First-principles data

Measurements on bulk HfO2 (phase not stated) find a smallest direct gap of 5.9 eV. HSE06@PBE gives a hafnium dioxide(001) slab (Pbca, no. 61) (15.1 Å thin film) a calculated E<sub>g</sub>^dir of 5.117 eV.
HSE06@PBE gives a Zn<sub>3</sub>O<sub>2</sub>S(100) slab (Imm2, no. 44) (5.2 Å thin film) a calculated E<sub>g</sub>^dir of 3.413 eV.
In experiments on BN (hexagonal (h-BN), P63/mmc), the smallest direct gap is 6.4 eV (film, 300 K, photocurrent spectroscopy). non-SCC DFTB+LJ (tight binding) gives a wurtzite boron nitride(11-20) slab (6.4 Å thin film) a calculated E<sub>g</sub>^dir of 4.486 eV.
HSE06@PBE predicts that a (0001) film of aluminium oxide (thickness ~11 Å, In replacing the outermost Al atoms) has a calculated E<sub>g</sub>^dir of 3.686 eV.
Experimentally, SiO2 (P42/mnm) has an optical gap of 8.75 eV (single crystal, 290 K, optical absorption threshold). DFT-PBEsol predicts that stishovite (SiO2) (P42/mnm) has a calculated E<sub>g</sub>^dir of 5.132 eV.
Experiment gives TiO2 (anatase, I41/amd) a smallest direct gap of 3.5 eV. DFT (r2SCAN) predicts that titania (Pnma, no. 62) has a calculated E<sub>g</sub>^dir of 3.740 eV.
DFT (LDA) predicts that an Al<sub>2</sub>In<sub>2</sub>BP<sub>5</sub>(010) slab (Cm, no. 8) (7.7 Å thin film) has a calculated E<sub>g</sub>^dir of 1.291 eV.
When bulk GaSe (P63/mmc) is measured, the smallest direct gap is 1.97 eV (powder, diffuse reflectance). DFT (LDA) predicts that a sheet of β-GaSe (P63/mmc) (2 layers) has a calculated E<sub>g</sub>^dir of 1.392 eV.